Computed values

Cs2Rb2Ag3AuS2Se2 [P1] / r2SCAN0 (remark: doubtful: the cells may differ in a second way, such as a distortion that only some of them made, so their differences needn't come from the stated change) / calculated energy gap: 3.57 eV
KNaZnO₂ [C2/c, #15], (110) slab, 9.7 Å thick film / SCAN+rVV10 / calculated energy gap: 1.87 eV
Hg2ZnSTe2 [I-4m2], (100) surface, 4.3 Å film / HSE / calculated energy gap: 1.74 eV
Mg₂Ag₂In [P4/mbm, #127], (100) slab, 3.8 Å thick film / HSE / calculated energy gap: 0.00 eV
Pt₃Pd₂ [I4/mmm, #139], (110) slab, 7.8 Å thick film / r²SCAN / calculated energy gap: 0.00 eV
LaCo₂Pt₃ [Cmmm, #65] / HSE / calculated energy gap: 0.00 eV
tetragonal SrTiO₃ / HSE / calculated energy gap: 3.37 eV; vs lab value: band gap = 3.26 eV (perovskite, single crystal, 3 K, optical absorption)
Ba2ZnNAs [P21/m] / BEEF-vdW / calculated energy gap: 0.76 eV
ZrCd [P4/nmm, #129], (100) slab, 9.2 Å thick film / HISS / calculated energy gap: 0.00 eV
La₂Ir₂Cu [Immm, #71], (100) slab, 4.3 Å thick film / GGA-PBEsol / calculated energy gap: 0.00 eV
Li₂RaGeSe₄ [I-42m, #121], (100) slab, 3.5 Å thick film / N12-SX / calculated energy gap: 2.67 eV
OsOCl2 [Immm], sheet, 3 layers / BEEF-vdW / calculated energy gap: 0.00 eV
IrRhCoAl₃ [P4mm, #99] / r²SCAN / calculated energy gap: 0.00 eV
Nb₄Au [C2/m, #12], (100) slab, 6.7 Å thick film / HSE / calculated energy gap: 0.00 eV
PdNi2Zn3, (110) film, about 8 Å thick, with Pt for the outermost Ni / HSE / calculated energy gap: 0.00 eV
NaAcPb₂S₄ [I4/mmm, #139] / r2SCAN+SOC / calculated energy gap: 0.49 eV
TaCuZn₂ [P4mm, #99], (110) slab, 5.9 Å thick film / HISS+SOC / calculated energy gap: 0.00 eV
MgCu₂Se₂, slab model of the (11-20) surface, approximately 8 Å thick, indexed in the unit cell of the ordered structure / HSE / calculated energy gap: 1.75 eV
Fe4PdNi5 [Pmmm], (110) surface, 8.2 Å film / HSE / calculated energy gap: 0.00 eV
Al5P2AsSb2 [R3m], (11-20) surface, 8.2 Å film / HSE / calculated energy gap: 1.47 eV
CrFe2Ga [F-43m] / r²SCAN / calculated energy gap: 0.00 eV
Sr₂CaZn₉ [C2/m, #12], (100) slab, 4.5 Å thick film / HSE / calculated energy gap: 0.00 eV
LiF₂H [R-3m, #166], (10-10) slab, 4.3 Å thick film / GGA-PBEsol / calculated energy gap: 5.24 eV
BaGaAl [P4/nmm], (100) surface, 4.4 Å film / PBEsol+D3(BJ) / calculated energy gap: 0.18 eV
ScNbN2 [P63/mmc], (11-20) surface, 7.6 Å film / HISS (remark: doubtful: the k-points may have missed a band edge, or a crossing of bands) / calculated energy gap: 0.25 eV
Mo₃WCr₉ [R3m, #160] / r²SCAN / calculated energy gap: 0.00 eV
Ca₄ZrPd₅, slab model of the (110) surface, thickness ≈ 10 Å, indexed as {110} in the underlying cubic cell, La substituted for the outermost Ca / HISS / calculated energy gap: 0.00 eV
Ba₂Sr₂Se₃Te [Pmmm, #47] / AM05 / calculated energy gap: 1.77 eV
TiSiO₄, slab model of the (010) surface, film thickness ~9 Å, plane indexed on the ordered lattice, S replacing the outermost O atoms / HISS / calculated energy gap: 1.93 eV
Ca₂H₃Br [P-3m1, #164] / GGA-PBEsol / calculated energy gap: 1.38 eV
Ti₃Fe₅RuSiGe₂ [Cm, #8] / GGA-PBEsol (remark: doubtful: the gap is so narrow that the bands may be crossed or inverted) / calculated energy gap: 0.11 eV
SnPt₃S₈ [P2/m, #10], isolated sheet, N = 3 layers / HSE12s / calculated energy gap: 2.10 eV